{"formula": "alumotantite (aluminum orthotantalate)", "xc": "Boltzmann equation in r2SCAN", "fraction of the phonon thermal conductivity carried by interband tunneling at 300 K (r2SCAN BTE) [%]": 5.53, "κ_L anisotropy (max/min) at 300 K from the r²SCAN phonon BTE": 2.04, "smallest principal value of the lattice thermal conductivity tensor at 300 K from the Boltzmann transport equation with r²SCAN [W m⁻¹ K⁻¹]": 6.89, "mean phonon Γ/ω at 300 K (r2SCAN BTE) [%]": 1.23, "lattice thermal conductivity (κ_xx + κ_yy + κ_zz)/3 at 300 K (r2SCAN, BTE) [W m⁻¹ K⁻¹]": 11.20, "experimental value": "AlTaO4 (C2/m): thermal conductivity = 3.9 W/(m K) (polycrystal, 94.5% dense, 298 K, laser flash with DSC heat capacity)"}
{"formula": "tristrontium tungstate (Sr3WO6)", "sg": "Cmce", "xc": "r2SCAN+U", "net magnetization [μB/atom]": 0.00}
{"formula": "π-SnSe", "sg": "P213", "xc": "r2SCAN, under hydrostatic pressure", "bulk modulus from hydrostatic compression [GPa]": 19}
{"formula": "W5Ir2B14", "sg": "Cmcm", "xc": "r2SCAN", "calculated density [g/cc]": 12.27, "signed distance to the hull of all other phases (positive above) [meV per atom]": -1, "cohesive energy [eV per atom]": 7.05, "N(E_F) [per eV per atom]": 0.17}
{"formula": "RuOs3Si4", "sg": "Im-3m", "xc": "r2SCAN", "calculated density [g/cc]": 12.94, "signed distance to the hull of all other phases (positive above) [meV per atom]": 28, "cohesive energy [eV per atom]": 6.59, "N(E_F) [per eV per atom]": 0.13}
{"formula": "Cu3AgSnP10", "sg": "R3m", "xc": "HSE06", "calculated minimum direct band gap [eV]": 1.66, "calculated density [g/cc]": 4.15, "signed distance to the hull of all other phases (positive above) [meV per atom]": 32}
{"formula": "Sc2VMoC4", "sg": "R-3m", "xc": "r2SCAN", "G-modulus [GPa]": 177, "Young's modulus E [GPa]": 428}
{"formula": "MgSn2Sb3", "sg": "P-3m1", "xc": "r2SCAN", "net magnetization [μB/atom]": 0.00}